tetragonal AuCrNNi$_{2}$ (P4/mmm)
functional: DFT (PBEsol)
remark: not the ground state
volume: 11.2 Å³/atom

tetragonal Au$_{5}$HfZn$_{4}$ (P4/mmm), biaxial ε$_{∥}$ = +1%, (001) plane
functional: MACE-MPA-0 (machine-learned potential)
energy relative to the unstrained structure: 0.728 meV atom⁻¹
direction-averaged in-plane stress σ$_{ip}$ (positive for tension): 0.701 GPa

orthorhombic BaBi$_{2}$Pd (Cmcm), at the lattice parameters of BaPdSb$_{2}$
functional: HSE06 hybrid DFT
DOS near E$_{F}$ (about ±0.2 eV): 0.262 states/eV per atom

trigonal NO$_{2}$Tl (P3$_{1}$21), ε$_{biax}$ = +2.4% in the (0001) plane, all other strains zero
functional: r2SCAN meta-GGA
theoretical E$_{g}$ (direct): 2.026 eV

triclinic AgAl$_{2}$CuTe$_{4}$ (P1)
functional: SevenNet-0 (machine-learned potential)
volume: 29.9 Å³/atom

NaSrSbCl6 (P312)
functional: DFT (PBEsol)
C$_{13}$: 11.74 GPa
C$_{33}$: 18.71 GPa
C$_{44}$: 6.48 GPa
ν (Hill average): 0.333
polycrystalline longitudinal sound velocity: 3.054 km/s
isotropic aggregate V$_{S}$: 1.528 km/s

tetragonal AgCu$_{2}$Fe (I$\bar{4}$m2)
functional: DFT-LDA
theoretical E$_{g}$: 0.00 eV

tetragonal AgNiSi$_{2}$Zr (I$\bar{4}$m2)
functional: DFT (PBEsol)
DOS near E$_{F}$ (about ±0.2 eV): 0.327 states/eV per atom
G$_{H}$: 70.04 GPa
VRH-averaged elastic modulus E: 183.6 GPa
C$_{11}$: 221.8 GPa
C$_{12}$: 121.7 GPa
C$_{13}$: 126.8 GPa

orthorhombic AlAs$_{2}$Hf$_{5}$Zr (Amm2)
functional: HSE06 hybrid DFT
ΔH$_{f}$: -0.73 eV per atom

tetragonal PbSi$_{2}$Ti$_{5}$ (I4/mcm)
functional: SevenNet-0 (machine-learned potential)
lowest Γ-point phonon frequency excluding acoustic modes (imaginary reported as negative): 66.57 1/cm

cubic Br$_{3}$Mo (Pm$\bar{3}$m)
functional: r2SCAN meta-GGA
remark: not the ground state; doubtful: the run may have ended in a false, metastable or unconverged electronic or spin state
volume: 32.9 Å³/atom
lab value: Br3Mo (Pmmn): volume 28.53 Å³/atom (diffraction)

monoclinic Cu$_{2}$MnS$_{3}$SeSi (Cm)
functional: revTPSS
max. atomic spin moment m$_{s}$: 4.276 μB